Computed values

We ran DFT-r2SCAN on Ag1 K2 O26 S8 (space group P-1) and found that its volume is 14.9 Å³ per atom. When Hf1 Rh4 (space group I4/m) is calculated with DFT-r2SCAN, the width of hyperbolic range is 0.00 eV and the mean interband ε2 from 800 to 2500 nm is 77. When Ag1 F6 Sb1 (space group P4_2/mcm) is calculated with DFT-r2SCAN, the volume is 14.6 Å³ per atom. Experiment gives Ag1 F6 Sb1 (Ia-3) a volume of 14.93 Å³/atom (diffraction). When Ba4 Ge5 Si2 (space group P2/m) is calculated with DFT-r2SCAN, the field gradient Vzz (Si) is 0.93 ×10²¹ V/m² and the field gradient's asymmetry (Si) is 0.97.